First-principles data

| Compound | Space group | Case | Theory | Theoretical lowest direct bandgap [eV] | experiment |
|---|---|---|---|---|---|
| Pb₂TiHfO₆ | P4/mmm, tetragonal | P = 4 GPa | GLLB-SC | 3.204 | - |
| B3 AlP | - | - | PBE+D3 | 3.212 | smallest direct gap = 3.62 eV (experimental value from Madelung's handbook) |
| KYS₂ | R3̄m, rhombohedral | +3% biaxial strain in (0001), no Poisson relaxation | HSE06@PBE | 4.198 | - |
| SiSbAsO7 | P63 | at 10 GPa | HSE06@PBE | 4.083 | - |